Within DFT-LDA, Al2RhIr3W2 (I4mm) is found to have a volume of 13.8 Å³ per atom.
Cs2Cd2OSe2 (C2/m) was studied in r2SCAN+D4, where its volume equals 29.2 Å³ per atom.
SrO3 (Aea2) was studied in r2SCAN meta-GGA, where its volume equals 14.2 Å³ per atom.
Within r2SCAN meta-GGA, NaLi2Nb3Rh3In3 (Imm2) is found to have a volume of 16.2 Å³ per atom.
Within DFT (PBEsol), AlY3N4 (Pm-3m) is found to have a volume of 13.2 Å³ per atom.
CdMgB4 (Pmmm) was studied in r2SCAN meta-GGA, where its volume equals 10.3 Å³ per atom.
W4Mo2C3 (Cm) was studied in r2SCAN meta-GGA, where its volume equals 12.5 Å³ per atom.
Na4H8InBO8Cl2 (P-4m2) was studied in SevenNet-l3i5 (machine-learned potential), where its volume equals 12.2 Å³ per atom.
Pb5Sn3S8 (Pmm2) was studied in PET-OMat-S (machine-learned potential), where its volume equals 26.3 Å³ per atom.
Ni2PtCo3FeMn (P2/m) was studied in PET-OMat-S (machine-learned potential), where its volume equals 11.8 Å³ per atom.
Within DFT (PBEsol), Pt2Co (Cmcm) is found to have a volume of 13.7 Å³ per atom.
Al4PtCo2Ru (P4/mmm) was studied in r2SCAN meta-GGA, where its volume equals 12.6 Å³ per atom.
Within DFT (PBEsol), GaAgSe2 (P-4m2) is found to have a volume of 24.3 Å³ per atom. Measurements on GaAgSe2 (I-42d) find a volume of 24.26 Å³/atom (diffraction).
Within MACE-MPA-0 (machine-learned potential), NiTeS2 (R-3m) is found to have a volume of 20.3 Å³ per atom.
Within PET-MAD-S 1.6 (machine-learned potential), Al2Ag2Sr (P4/nmm) is found to have a volume of 22.1 Å³ per atom.
Ag2GeSiS4 (Pmn21) was studied in PET-OMAD-S (machine-learned potential), where its volume equals 21.1 Å³ per atom.
Within DFT (PBEsol), Mn4Ni3Co (Im-3m) is found to have a volume of 11.7 Å³ per atom.
Within r2SCAN meta-GGA, BiIrP (P21/c) is found to have a volume of 19.9 Å³ per atom.
Within PET-OMAD-S (machine-learned potential), AuAg3Pd4Pt (Imm2) is found to have a volume of 15.4 Å³ per atom.
Within r2SCAN meta-GGA, Cd2HgSSe2 (P1) is found to have a volume of 27.9 Å³ per atom.
Pd2PtGe4 (P-1) was studied in DFT (PBEsol), where its volume equals 16.8 Å³ per atom.
Zn3SnSi2O9 (C2) was studied in DFT (PBEsol), where its volume equals 14.2 Å³ per atom.
Ni4Pt3Co3Fe2 (P-1) was studied in EAM (force field), where its volume equals 11.7 Å³ per atom.
ZrCo2Ge2 (Fmmm) was studied in HSE06 hybrid DFT, where its volume equals 14.2 Å³ per atom.
Within SevenNet-0 (machine-learned potential), Au2Pd3NiTa2 (C222) is found to have a volume of 15.8 Å³ per atom.
Within r2SCAN meta-GGA, DyVO4 (I41/amd) is found to have a volume of 13.3 Å³ per atom. Experimentally, it has a volume of 13.34 Å³/atom (diffraction).
GaMgPd4Y6 (I4/mmm) was studied in SevenNet-l3i5 (machine-learned potential), where its volume equals 22.8 Å³ per atom.
Mn (P63/mmc) was studied in PET-MAD-S 1.6 (machine-learned potential), where its volume equals 10.5 Å³ per atom. Measurements on Mn (I-43m) find a volume of 12.21 Å³/atom (298 K, diffraction).
La2RhSn4 (Amm2) was studied in DFT (PBEsol), where its volume equals 26.0 Å³ per atom.
Pt3PdGe2 (Pmc21) was studied in r2SCAN meta-GGA, where its volume equals 15.5 Å³ per atom.
Co2Sc2Mg3 (P2/m) was studied in DFT (PBEsol), where its volume equals 18.7 Å³ per atom.
Within DFT (PBEsol), Cu6Ca6AsP3Sb2 (P-6) is found to have a volume of 18.4 Å³ per atom.